Formula & Space group & Case & Theory & Remark & Result & experiment \\
\hline
Al$_{3}$Ru$_{2}$ & I4/mmm & (001) face, 14.2 Å film & LDA & doubtful: the k-mesh, or the interpolation on it, may be too coarse & WF 3.46 eV & - \\
Ag$_{2}$CO$_{3}$ (silver carbonate) & P2$_{1}$/m & - & GGA-PBEsol & - & mean atomic volume 12.3 Å³/atom & volume 12.57 Å³/atom (diffraction) \\
orthorhombic iron tetraboride & - & (010) face, 5.3 Å film & GGA-PBE & doubtful: it includes the strain energy of another functional's geometry & surface energy 3.67 J/m2 & - \\
full-Heusler Co$_{2}$FeGe & - & (110) face, 8.0 Å film & GGA-PBEsol & - & mean NN distance 2.400 Å; separation of the film's two opposite outermost atomic planes 6.304 Å; min. internuclear distance 2.350 Å & - \\
FeTi & Pm$\bar{3}$m & (110) face, 16.5 Å film & LDA & doubtful: it includes the strain energy of another functional's geometry & surface energy 2.97 J/m2 & - \\
willemite-II silicon nitride & - & point defect $\mathrm{Ga_{Si}}$, 1 in 12 & LDA & - & cell length a 6.469 Å; mean dopant-site bond length (CN = 4) 1.887 Å; per-atom volume change ΔV/V$_{0}$ 1.995 % & - \\
CdCl$_{2}$ (cadmium chloride) & R$\bar{3}$m & point defect $\mathrm{Cl_{i}}^{×}$, 48-atom cell, Cd-rich & r²SCAN+D3(BJ) & - & E$_{f}$ 3.79 eV & - \\
NiAl & R-3m & - & revPBE & - & density of states within about 0.4 eV of the Fermi energy 0.446 states/eV per atom & - \\
Mo$_{2}$SSe$_{3}$ & P3m1 & point defect $\mathrm{W_{Mo}}$ (next to 6 Se), 1 in 8 & PBE+D3(BJ) & - & cell length a 3.245 Å; length of lattice vector c 12.56 Å; mean dopant-site bond length (CN = 6) 2.525 Å; per-atom volume change ΔV/V$_{0}$ 0.089 % & - \\
Si$_{3}$GeS$_{4}$Se$_{4}$ & P1 & - & PBE0@PBE & - & calculated VBM–CBM gap 3.39 eV & - \\
Rb2CrF6 & Fm-3m & - & PBE+U & - & largest atomic spin magnetic moment 2.058 μ_B & - \\
AsP & R3m & - & GGA-PBEsol & - & cell length a 3.635 Å; length of lattice vector c 9.606 Å; crystal density 4.801 g/cm3; mean NN distance 2.427 Å; min. internuclear distance 2.427 Å & - \\
TaIrTe$_{4}$ (tantalum iridium telluride) & - & sheet & r²SCAN & - & ionisation energy 4.55 eV & - \\
ZnHgMgS$_{3}$ & P3m1 & - & GGA-PBEsol & - & mean atomic volume 22.4 Å³/atom & - \\
Nb$_{2}$S$_{3}$Se & P3m1 & point defect $\mathrm{Se_{S}}^{×}$ (site 1 of 3), 24-atom cell & GGA-PBE & doubtful & density of states within about 0.4 eV of the Fermi energy 0.672 states/eV per atom & - \\
AgSe & F$\bar{4}$3m & (110) face, 19.0 Å film & GGA-PBE & - & surface energy 0.24 J/m2 & - \\